Simulation summary

rock-salt barium monoxide (space group Fm3̄m, cubic) was studied in LDA, where its calculated Eg (direct) equals 1.732 eV. In the lab, BaO (Fm-3m) shows a smallest direct gap of 3.98 eV (NaCl type, single crystal, 2 K, direct gap at X point).
Within HLE16, GeO₇Sc₂Sn (space group Cm, monoclinic) is found to have a calculated Eg (direct) of 4.305 eV.
Ba₂In₃Sn (space group Cm, monoclinic) was studied in PBEsol, where its Hill shear modulus equals 17.71 GPa, its E_VRH equals 45.77 GPa, its Hill-averaged Poisson ratio equals 0.292, its polycrystalline longitudinal elastic wave velocity vl equals 3.049 km/s, its S-wave velocity of the polycrystalline material equals 1.653 km/s and its Debye temperature ΘD from the average sound velocity equals 173.9 K.
Within LDA, In3AlSbP3 (space group Pmm2) is found to have a lowest ω_opt(Γ) (< 0 if imaginary) of 60.44 cm-1.
Cs3AgMoWO8 (space group P3m1) was studied in r2SCAN, where its cell volume per atom equals 20.5 Å^3/atom.
Within PBEsol, Cr₂MnMo₃V₆ (space group Cmmm, orthorhombic) (ε = +2.4% along [010], all other strain components zero) is found to have a N(E) within ~0.4 eV of EF of 0.796 states/eV per atom, a strain energy of 7.525 meV/atom and an applied uniaxial stress (σ > 0 for tension) of 7.517 GPa.
La2Pd2SiAs (space group P-6m2) (at 2 GPa) was studied in PBEsol, where its lowest ω_opt(Γ) (< 0 if imaginary) equals 16.29 cm-1.
Within revPBE0+SOC, LuO₄Sb (space group C2/c, monoclinic) is found to have a calculated band gap of 4.80 eV.
Mo3In (space group Pm-3n) was studied in r2SCAN, where its Hill-averaged Poisson ratio equals 0.306, its polycrystalline longitudinal elastic wave velocity vl equals 5.935 km/s, its S-wave velocity of the polycrystalline material equals 3.138 km/s and its Debye temperature ΘD from the average sound velocity equals 409.8 K.
tetradymite Bi₂STe₂ was studied in r²SCAN+D3(BJ), where its cell volume per atom equals 31.8 Å^3/atom. When it is measured, the volume is 32.29 Å³/atom (diffraction).
As₃Cs₂Mg₄Na₂Sb (space group I4mm, tetragonal) (under biaxial strain of -3.6% in the (001) plane, other dimensions fixed) was studied in PBEsol (remark: doubtful), where its static dielectric constant ε0 equals 12.3.
Within HSE06, IrKO₆Rb₂ (space group Fm3̄m, cubic) is found to have a cell volume per atom of 17.7 Å^3/atom.
Ir₂Ti (space group Cmmm, orthorhombic) was studied in MACE-MPA-0 (machine-learned potential) (remark: without LO-TO splitting), where its highest optical phonon frequency at Γ equals 272 cm-1.
L12 triiron aluminide (space group Pm3̄m, cubic) was studied in r2SCAN, where its cell volume per atom equals 12.1 Å^3/atom.
Within MGGAC, Be₄Br₆ClI (space group P1, triclinic) is found to have a calculated band gap of 6.47 eV.
Within SevenNet-l3i5 (machine-learned potential), As₂LaMg₂ (space group P3̄m1, trigonal) is found to have a Hill shear modulus of 28.54 GPa, an E_VRH of 73.51 GPa, an elastic constant C11 of 94.33 GPa, an elastic constant C12 of 38.89 GPa, an elastic constant C13 of 42.92 GPa and an elastic constant C33 of 82.02 GPa.
Within HSE06, Be₂HgS₄Zn (space group Cm, monoclinic) (fixed Be₂HgZnSe₄ cell) is found to have a calculated Eg (direct) of 2.358 eV.
As₂SiSr (space group I4̄2d, tetragonal) was studied in PBEsol, where its formation enthalpy equals -0.61 eV atom⁻¹.
Ge₂O₇ScY (space group C2, monoclinic) (-1.6% (001) biaxial strain) was studied in MACE-MPA-0 (machine-learned potential), where its strain energy equals 4.041 meV/atom and its mean in-plane stress (negative in compression) equals -3.032 GPa.
Within r2SCAN, MgHfRhGa (space group F-43m) is found to have a cell volume per atom of 16.7 Å^3/atom.
Within SevenNet-l3i5 (machine-learned potential), NbO₆PbTa (space group Cm, monoclinic) is found to have a Hill shear modulus of 40.67 GPa, an E_VRH of 105.5 GPa, a max. Γ phonon freq. (computed cell) of 814.8 cm-1, a mixing enthalpy with respect to C2/m PbNb₂O₆ and C2/m PbTa₂O₆ of -1.056 meV/atom, a Hill-averaged Poisson ratio of 0.297 and a polycrystalline longitudinal elastic wave velocity vl of 4.516 km/s.
Within GFN1-xTB (tight binding), HgW₈ (space group I4/mmm, tetragonal) (+3.6% uniaxial deformation along [001]) is found to have a cell volume per atom of 17.3 Å^3/atom.
Within LDA, MoNi (space group Pmma) is found to have a N(E) within ~0.2 eV of EF of 0.883 states/eV per atom and a mean carrier speed at the Fermi energy of 3.444 10⁵ m/s.
ordered Ta₀.₇₅Nb₀.₂₅S₂ (space group R3̄m, rhombohedral) (fixed Ta₃NbSe₈ cell) was studied in r²SCAN+D3(BJ), where its average nearest-neighbour interatomic distance equals 2.490 Å and its average distance from the S site to its 3 nearest neighbors equals 2.494 Å.
Within PET-MAD-S 1.6 (machine-learned potential), Al3In2P4Sb (space group P1) is found to have a polycrystalline longitudinal elastic wave velocity vl of 5.440 km/s, a S-wave velocity of the polycrystalline material of 3.039 km/s and a Debye temperature ΘD from the average sound velocity of 348.9 K.
LaSn₂ (space group P3̄m1, trigonal) was studied in PET-MAD-S 1.6 (machine-learned potential) (remark: doubtful: it relaxed to a cell whose proportions differ from the given one's by over 8%; without LO-TO splitting), where its highest optical phonon frequency at Γ equals 138 cm-1.
BAl3N2As2 (space group Cm) was studied in r²SCAN+D3(BJ), where its cell volume per atom equals 13.8 Å^3/atom.
Within MACE-MPA-0 (machine-learned potential), Cr₄NbTi (space group F4̄3m, cubic) (remark: without LO-TO splitting) is found to have a highest optical phonon frequency at Γ of 313 cm-1.
Within r2SCAN, Cd4Zn2Se5Te (space group Cm) is found to have an effective mass of electrons of 0.11 mₑ.
Ga3BN3P (space group P3m1) was studied in TM (remark: doubtful: the cell isn't fully relaxed), where its cell volume per atom equals 11.6 Å^3/atom.
Within r2SCAN, Ca₃O₈Ta₂ (space group C2/m, monoclinic) (remark: doubtful: two programs disagree under PBEsol) is found to have a directionally averaged hole effective mass (harmonic mean) of 2.475 mₑ.
ordered BeS₀.₈Te₀.₂ (space group I4̄m2, tetragonal) was studied in PBEsol, where its Debye temperature ΘD from the average sound velocity equals 564.4 K.